Pd4AlSi [Pnma], (210) surface by r2SCAN -> surface energy per unit area 1.51 J/m2
CdInBr3 [Pnma], (011) face by r2SCAN+rVV10 (remark: perhaps lowered by a distortion) -> surface energy per unit area 0.30 J/m2
BaTi4O9 [Pmmn] by HSE06 -> calculated VBM–CBM gap 4.45 eV; vs experiment: band gap 3.7 eV
Zr3C2N [Immm], (010) face by r2SCAN -> surface energy per unit area 1.61 J/m2
1T-hafnium ditelluride by r2SCAN+rVV10 -> energy barrier for interlayer sliding 2.99 meV/Å², sliding energy barrier (higher value if there are two interlayer gaps) 2.99 meV/Å²
SrNi4As2 [R-3m] by r2SCAN -> surface energy of the most stable facet and termination 1.14 J/m2, Φ (lowest-energy face, lowest-energy termination) 2.60 eV
K2SnSe3 [P-1] by HSE06 -> calculated smallest direct gap 2.67 eV, calculated band gap with SOC 2.61 eV, volumetric mass density 3.44 g cm⁻³, energy above the convex hull of competing phases 7 meV per atom; vs experiment: density 3.53 g/cm³ (triclinic, single crystal, calculated from X-ray cell)
potassium ytterbium diselenide (KYbSe2) [R-3m] by r2SCAN+rVV10 -> largest site-resolved magnetic moment 0.68 μB, volume magnetization μ_0M 0.00 T, magnitude of the spin polarization at the Fermi level 0.00 %, FM stabilisation energy against the most favourable competing order -5 meV per magnetic atom; vs experiment: ordered moment 0.58 μB (single crystal, for Yb, nuclear Schottky anomaly in zero-field heat capacity)
Ti4TaN4 [I4/m] by r2SCAN -> volumetric mass density 7.44 g cm⁻³, cohesive energy per atom 6.79 eV per atom, electronic density of states at the Fermi level N(E_F) 0.40 per eV per atom
Y2ZrPd3Al3 [Amm2], (102) face by r2SCAN+rVV10 -> surface energy per unit area 1.63 J/m2
CaAg2In [Fm-3m] by r2SCAN -> ΔH_f -0.32 eV per atom
VMnFe4Si2 [P4/mmm] by r2SCAN -> volumetric mass density 7.16 g cm⁻³, energy above the convex hull of competing phases 44 meV per atom, cohesive energy per atom 4.76 eV per atom, electronic density of states at the Fermi level N(E_F) 0.39 per eV per atom
Cs2NaAlP2 [Ibam] by G₀W₀@r2SCAN -> calculated QP gap at the G0W0 level 2.71 eV
Ca2ZnF6 [P-31m] by r2SCAN+rVV10 -> bulk modulus K 86 GPa
BaBi2O4 [C2/m] by HSE06 -> calculated smallest direct gap 4.05 eV, volumetric mass density 6.49 g cm⁻³, energy above the convex hull of competing phases -35 meV per atom
Hf7Ru(P2O7)8 [P1] by PBE0 (remark: the magnetic order is undecided) -> magnetization M 0.03 Bohr magnetons per atom